SiGe (Imm2, orthorhombic), In replacing Si (In_Si) (site 1 of 3), 1 in every 15 substituted / revPBE (remark: doubtful: it includes the strain energy of another functional's geometry) / energy of substitution: 0.98 eV
B1 TiC, (0 0 1)-oriented surface, d_slab = 10.7 Å / r2SCAN meta-GGA / workfunction: 4.60 eV [experiment: work function = 3.8 eV ((001) face, experiment quoted from Oshima et al.)]
SnSiGe8C2 (Cm, monoclinic) / PET-OMat-S (machine-learned potential) / S-wave velocity of the polycrystalline material: 3.015 km s⁻¹ / Debye temperature from elastic constants: 365.4 K
LaTeCl (P4/nmm, tetragonal), Ba replacing La (Ba_La), x_Ba = 25% / DFT (PBEsol) (remark: doubtful) / total magnetic moment per cell: 0.128 Bohr magnetons / highest spin magnetic moment among all atomic sites: 0.025 Bohr magnetons